Simulation summary

When Li4Br3Cl in Pm-3m is calculated with GW (G₀W₀@PBE), the calculated band gap is 7.43 eV.

We ran revPBE on Pd2PtTiSi4 in No. 6 (at a pressure of 10 GPa) and found that its calculated band gap is 0.00 eV.

When Pt2HfSe6 in No. 12 is calculated with r2SCAN+D3(BJ)-ATM, the calculated band gap is 0.37 eV.

We ran WC on a two-dimensional crystal of WSe2 (+6% in-plane uniaxial strain perpendicular to the shortest lattice vector, other dimensions fixed) and found that its calculated band gap is 0.00 eV.

When Zr2HgCdS6 in No. 155 is calculated with PBE0@PBE, the calculated band gap is 2.66 eV.

We ran HSE06@PBE on ZnCdSeTe in No. 156 (-0.8% [11-20] uniaxial strain) and found that its calculated band gap is 1.53 eV.

We ran HSE06@PBE on Cd2SeTe in R3m (+2% biaxial strain in the (0001) plane, other dimensions held) and found that its calculated band gap is 0.74 eV.

When Zr2SrBaO6 in No. 123 is calculated with PBE0@PBE, the calculated band gap is 5.78 eV.

We ran GW (G₀W₀@PBE) on SnBaO3 in No. 65 (lattice parameters set to PbSnO3 values) and found that its calculated band gap is 1.73 eV. Experimentally, unstrained SnBaO3 (perovskite, Pm-3m) has a band gap of 3.1 eV.

We ran HSEsol on tetragonal BaTiO3 in P4mm and found that its calculated band gap is 3.16 eV. Experiment gives BaTiO3 (P4mm) a band gap of 3.3 eV (n-type).

When AlGaO3 in No. 161 is calculated with PBE0, the calculated band gap is 6.51 eV. Experiment gives AlGaO3 (alloy, R-3c) a band gap of 6.45 eV (film, XPS energy-loss onset).

When K6NI3 in Fm-3m is calculated with DFT-PBE (remark: doubtful: so small a gap may close between the k-points), the calculated band gap is 0.03 eV.